Computed values

IrPtNi$_{2}$Al$_{4}$ (I4mm) | GGA-PBEsol (remark: without LO-TO splitting) | highest phonon wavenumber at q = 0 (without LO–TO splitting) 362 cm^-1
Hf2MnRh (P4/mmm) | PET-OMat-S (machine-learned potential) (remark: without LO-TO splitting) | highest phonon wavenumber at q = 0 (without LO–TO splitting) 233 cm^-1
Zr$_{8}$NO$_{2}$ (P-3m1) | SevenNet-0 (machine-learned potential) (remark: without LO-TO splitting) | highest phonon wavenumber at q = 0 (without LO–TO splitting) 466 cm^-1
MgCoGa$_{2}$ (P2$_{1}$/c) | SevenNet-l3i5 (machine-learned potential) (remark: without LO-TO splitting) | highest phonon wavenumber at q = 0 (without LO–TO splitting) 258 cm^-1
TiNi$_{4}$Al$_{5}$ (P4/mmm) | GGA-PBEsol (remark: without LO-TO splitting) | highest phonon wavenumber at q = 0 (without LO–TO splitting) 364 cm^-1
Hf$_{5}$VRu$_{4}$ (P4/mmm) | PET-OMat-S (machine-learned potential) (remark: not the ground state; without LO-TO splitting) | highest phonon wavenumber at q = 0 (without LO–TO splitting) 223 cm^-1
TaCoNiSi3 (R3m) | GGA-PBEsol (remark: without LO-TO splitting) | highest phonon wavenumber at q = 0 (without LO–TO splitting) 376 cm^-1
Ta$_{5}$Mo (C2/m) | PET-OMat-S (machine-learned potential) (remark: without LO-TO splitting) | highest phonon wavenumber at q = 0 (without LO–TO splitting) 192 cm^-1
VPd2Au (R3m) | GGA-PBEsol (remark: without LO-TO splitting) | highest phonon wavenumber at q = 0 (without LO–TO splitting) 299 cm^-1
FeNi$_{2}$ (P-62m) | PET-OMat-S (machine-learned potential) (remark: without LO-TO splitting) | highest phonon wavenumber at q = 0 (without LO–TO splitting) 294 cm^-1
Cs2NiPo2 (Immm) | GGA-PBEsol (remark: without LO-TO splitting) | highest phonon wavenumber at q = 0 (without LO–TO splitting) 218 cm^-1
Pt$_{4}$NiCu$_{4}$ (I4/mmm) | GGA-PBEsol (remark: without LO-TO splitting) | highest phonon wavenumber at q = 0 (without LO–TO splitting) 220 cm^-1
HfMoO$_{4}$ (I4$_{1}$/amd) | PET-OMat-S (machine-learned potential) (remark: without LO-TO splitting) | highest phonon wavenumber at q = 0 (without LO–TO splitting) 682 cm^-1
Hf$_{2}$NiCu$_{3}$Ga$_{2}$ (P3m1) | GGA-PBEsol (remark: without LO-TO splitting) | highest phonon wavenumber at q = 0 (without LO–TO splitting) 239 cm^-1
Ge$_{9}$C (Cm) | GGA-PBEsol (remark: without LO-TO splitting) | highest phonon wavenumber at q = 0 (without LO–TO splitting) 618 cm^-1
CaRh2GaGe (P4/nmm) | PET-OMAD-S (machine-learned potential) (remark: without LO-TO splitting) | highest phonon wavenumber at q = 0 (without LO–TO splitting) 265 cm^-1
Sn$_{5}$HgSe$_{6}$ (C2/m) | GGA-PBEsol (remark: without LO-TO splitting) | highest phonon wavenumber at q = 0 (without LO–TO splitting) 140 cm^-1
Nb2Rh5Pt5 (C2/m) | PET-MAD-S 1.6 (machine-learned potential) (remark: without LO-TO splitting) | highest phonon wavenumber at q = 0 (without LO–TO splitting) 213 cm^-1
TaCo2Ni (R-3m) | EAM (force field) (remark: without LO-TO splitting) | highest phonon wavenumber at q = 0 (without LO–TO splitting) 295 cm^-1
AuAgCuIn$_{3}$ (C2/m) | GGA-PBEsol (remark: without LO-TO splitting) | highest phonon wavenumber at q = 0 (without LO–TO splitting) 201 cm^-1
CuAsO2 (P-1) | rVV10 (remark: without LO-TO splitting) | highest phonon wavenumber at q = 0 (without LO–TO splitting) 700 cm^-1
MgLa$_{2}$Y (P4mm) | SevenNet-0 (machine-learned potential) (remark: without LO-TO splitting) | highest phonon wavenumber at q = 0 (without LO–TO splitting) 168 cm^-1
WPtCu (P4/nmm) | PET-OMat-S (machine-learned potential) (remark: without LO-TO splitting) | highest phonon wavenumber at q = 0 (without LO–TO splitting) 221 cm^-1
TmVO4 (I41/a) | PET-OMat-S (machine-learned potential) (remark: without LO-TO splitting) | highest phonon wavenumber at q = 0 (without LO–TO splitting) 805 cm^-1; vs lab value: TmVO4 (I41/amd): highest zone-centre phonon 898 cm⁻¹ (77 K, Raman scattering)
YAgSSe (R-3m) | DFT-LDA (remark: without LO-TO splitting) | highest phonon wavenumber at q = 0 (without LO–TO splitting) 311 cm^-1
TiNiCu$_{2}$ (P2$_{1}$/m) | SevenNet-0 (machine-learned potential) (remark: doubtful: it relaxed to a cell whose proportions differ from the given one's by over 8%; without LO-TO splitting) | highest phonon wavenumber at q = 0 (without LO–TO splitting) 240 cm^-1
Ba$_{2}$VS$_{4}$ (I4/mmm) | GGA-PBEsol (remark: without LO-TO splitting) | highest phonon wavenumber at q = 0 (without LO–TO splitting) 331 cm^-1
TaNb$_{2}$ (I4/mmm) | MACE-MPA-0 (machine-learned potential) (remark: without LO-TO splitting) | highest phonon wavenumber at q = 0 (without LO–TO splitting) 180 cm^-1
CaLaNi$_{4}$Ge$_{2}$ (P-6m2) | GGA-PBEsol (remark: without LO-TO splitting) | highest phonon wavenumber at q = 0 (without LO–TO splitting) 273 cm^-1
NbMnIrAl (F-43m) | r2SCAN meta-GGA (remark: without LO-TO splitting) | highest phonon wavenumber at q = 0 (without LO–TO splitting) 318 cm^-1
ZrNbGa (P4/nmm) | GGA-PBEsol (remark: without LO-TO splitting) | highest phonon wavenumber at q = 0 (without LO–TO splitting) 262 cm^-1
Sc$_{5}$CoNi$_{4}$ (P4/mmm) | MACE-MPA-0 (machine-learned potential) (remark: without LO-TO splitting) | highest phonon wavenumber at q = 0 (without LO–TO splitting) 250 cm^-1